Ni in Fm-3m, +1.5% biaxial strain in the (110) plane, other dimensions held / LDA (VWN) / density of states within about 0.2 eV of the Fermi level 1.773 states/eV per atom / mean Fermi velocity 2.703 10⁵ m/s / spin polarisation near the Fermi level -79.95 % / largest spin moment on one atom 0.623 μB; vs measured: unstrained Ni (Fm-3m): ordered moment 0.6 μB (for Ni, reduced to saturation at 0 K)
chromium(III) telluride in R-3, in the Ti2Te3 lattice / MS-B86bl / density of states within about 0.2 eV of the Fermi level 0.217 states/eV per atom / spin polarisation near the Fermi level 76.24 % / largest spin moment on one atom 3.297 μB; vs measured: Cr2Te3 (P-31c): ordered moment 2.78 μB (for Cr, the largest of three Cr sites, by neutron scattering, on a single crystal)
Sc5PtAu4 in P4/mmm / WC / density of states within about 0.2 eV of the Fermi level 0.777 states/eV per atom
CrFePt6 in P4/mmm, +0.8% equibiaxial strain in (110) / v2-sregTM / density of states within about 0.2 eV of the Fermi level 1.073 states/eV per atom / spin polarisation near the Fermi level 28.69 % / largest spin moment on one atom 3.360 μB
Ga2RuIr in Fm-3m / r²SCAN / density of states within about 0.2 eV of the Fermi level 0.272 states/eV per atom / shear modulus (Hill average) 109.6 GPa / Young's modulus (Hill average) 285.1 GPa / elastic constant C11 392.5 GPa / elastic constant C12 161.9 GPa / elastic constant C44 105.9 GPa
Pb3Te4 in R-3m / r2SCAN+rVV10 / density of states within about 0.2 eV of the Fermi level 0.639 states/eV per atom
CaLaAuCd in F-43m, in the CaLaAuZn lattice / GGA-PBEsol / density of states within about 0.2 eV of the Fermi level 0.663 states/eV per atom / mean Fermi velocity 4.312 10⁵ m/s / shear modulus (Hill average) 24.22 GPa / Young's modulus (Hill average) 65.54 GPa / elastic constant C11 95.91 GPa / elastic constant C12 63.56 GPa
CoNi3Al4 in Pmmm, +2% biaxial strain in the (100) plane, other dimensions held / GGA-PBEsol / density of states within about 0.2 eV of the Fermi level 0.502 states/eV per atom / energy relative to the unstrained cell 9.613 meV/atom / mean in-plane stress, positive in tension 6.833 GPa
TiMoReS6 in P3m1, at 4 GPa / r²SCAN / density of states within about 0.2 eV of the Fermi level 0.322 states/eV per atom / spin polarisation near the Fermi level 56.39 % / largest spin moment on one atom 0.463 μB
La4AsTe3 in Cmmm / GGA-PBEsol / density of states within about 0.2 eV of the Fermi level 0.513 states/eV per atom
Sc5Bi4S in I4/mmm, on the lattice of Sc5Sb4S / GGA-PBEsol / density of states within about 0.2 eV of the Fermi level 0.312 states/eV per atom / shear modulus (Hill average) 40.61 GPa / Young's modulus (Hill average) 105.3 GPa / elastic constant C11 129.5 GPa / elastic constant C12 87.67 GPa / elastic constant C13 34.20 GPa
Co4Ga3Ge in P4/mmm / OFR2 / density of states within about 0.2 eV of the Fermi level 0.452 states/eV per atom / spin polarisation near the Fermi level 47.47 % / largest spin moment on one atom 0.643 μB